Computed values

As measured, As2Te3 (C2/m) has a = 14.4 Å (300 K, on the paper's own axes) and a density of 6.25 g/cm³ (monoclinic). As₂Te₃ (arsenic(III) telluride) (C2/m, No. 12) was studied in PBE+D3(BJ), where its length of lattice vector a equals 14.02 angstrom, its cell length b equals 4.027 angstrom, its lattice constant c equals 9.692 angstrom, its mass density equals 6.503 g/cm^3, its mean NN distance equals 2.744 angstrom and its angle between the a and c axes of the conventional cell equals 96.30 °.

Within PBEsol, Zr substituting for Hf in HfTi2N3 (I4/mmm) (1 in 5) is found to have a length of lattice vector a of 3.064 angstrom, a lattice constant c of 12.98 angstrom, a mean dopant–neighbour distance over the 6 closest atoms of 2.194 angstrom and a lattice volume change on a per-atom basis of 0.332 %.

InAgPCl (Cm, No. 8) (under +4.5% of biaxial strain in the (10-10) plane (on the ordered crystal's own axes)) was studied in PBE, where its length of lattice vector a equals 7.162 angstrom, its cell length b equals 4.401 angstrom and its lattice constant c equals 7.409 angstrom.

Hafnium on the titanium site in TiSiC₂ (P6₃mc, No. 186) (1 in 8) was studied in PBEsol, where its length of lattice vector a equals 3.183 angstrom, its lattice constant c equals 10.71 angstrom, its mean dopant–neighbour distance over the 4 closest atoms equals 2.112 angstrom and its lattice volume change on a per-atom basis equals 1.498 %.

Within r2SCAN+D3(BJ), chlorine on the sulfur site (site 2 of 3) in TiZrS₃Se (P3m1, No. 156) (1 in 12) is found to have a length of lattice vector a of 3.561 angstrom, a lattice constant c of 11.71 angstrom, a mean dopant–neighbour distance over the 3 closest atoms of 2.640 angstrom and a lattice volume change on a per-atom basis of -0.416 %.

In experiments on CaAl2 (Fd-3m), a = 8.038 Å (Cu2Mg type). Within PBEsol, C15 CaAl2 (Fd-3m) is found to have a length of lattice vector a of 7.949 angstrom.

Chlorine on the sulfur site in Sn₂MgSSe₂ (P-3m1, No. 164) (1 in 4) was studied in r2SCAN, where its length of lattice vector a equals 4.077 angstrom, its lattice constant c equals 10.29 angstrom, its mean dopant–neighbour distance over the 6 closest atoms equals 3.018 angstrom and its lattice volume change on a per-atom basis equals 1.480 %.

In experiments on TiSi2 (Fddd), a = 4.8, b = 8.268, c = 8.552 Å (diffraction, on the paper's own axes) and the density is 4150 kg/m³ (orthorhombic). Within PBE, C54 titanium disilicide (Fddd, No. 70) is found to have a length of lattice vector a of 4.807 angstrom, a cell length b of 8.268 angstrom, a lattice constant c of 8.557 angstrom, a mass density of 4.064 g/cm^3, a mean NN distance of 2.541 angstrom and a min. internuclear distance of 2.533 angstrom.